| Compound | Symmetry | Theory | Volume [Å³ per atom] | lab value |
|---|---|---|---|---|
| LaAu11Zn | C2/m | r²SCAN | 19.0 | - |
| AlB2-type MoB2 | - | r²SCAN | 8.7 | volume 8.14 Å³/atom (diffraction) |
| Re2FeSn | F-43m | r²SCAN | 15.3 | - |
| Pb27AuTi2O33 | P1 | r2SCAN+rVV10 | 18.1 | - |